Experimentally, NdScO3 (Pnma) has a refractive index of 2.15 (film, ellipsometry at 400 nm). With B3LYP, we obtain for orthorhombic perovskite neodymium scandate (remark: of the electrons alone, at long wavelengths) a refractive index of 2.06 and a birefringence of 0.0495.
Experiment gives PbMoO4 (I41/a) a refractive index of 2.26 (at 633 nm, lower of two principal indices) and a size of the birefringence of 0.122 (wulfenite, at 589 nm). With DFT-r2SCAN, we obtain for scheelite-type lead molybdate (remark: of the electrons alone, at long wavelengths) a refractive index of 2.22 and a birefringence of 0.0887.